the Hf2Pt2AlSb (110) surface [I-42d, #122] (6.6 Å thick layer) was studied in HISS+SOC, where its WF equals 4.21 eV.
Within rVV10, La2HFCl4 [C2/m] is found to have a formation energy of -2.61 eV/atom.
ZrSn3S8 [P3m1, #156] was studied in rVV10, where its bulk elastic modulus equals 37 GPa.
Within LDA, Na2Ca2C3O9 [Amm2] is found to have a computed largest gap near E_F of 4.546 eV and a computed energy gap between occupied and unoccupied states of 4.546 eV. As measured, it has an optical gap of 6.05 eV (powder, UV cutoff edge in diffuse reflectance).
The neutral Hg vacancy (site 1 of 3) in Hg3ZnSe2Te2 [Pm, #6] (periodic cell with 32 atoms) was studied in vdW-DF3-opt2, where its computed energy gap between occupied and unoccupied states equals 0.000 eV.
the Zr2Zn3 (100) surface [Fdd2, #43] (4.6 Å thick layer) was studied in optPBE-vdW (remark: doubtful: it includes the strain energy of another functional's geometry), where its surface energy per unit area equals 1.48 J/m2.
the Ag2Zn8Ga (001) surface [C2/m, #12] (19.0 Å thick layer) was studied in optPBE-vdW (remark: doubtful: it includes the strain energy of another functional's geometry), where its surface energy per unit area equals 0.91 J/m2.
Within HSE06, InAl3P3As [Pm, #6] is found to have a density of 3.394 g/cm3, a mean NN distance of 2.395 Å, a cell parameter a of 6.524 Å, a lattice parameter b of 3.967 Å, a unit-cell parameter c of 6.874 Å and a conventional unit cell angle β of 90.03 degrees.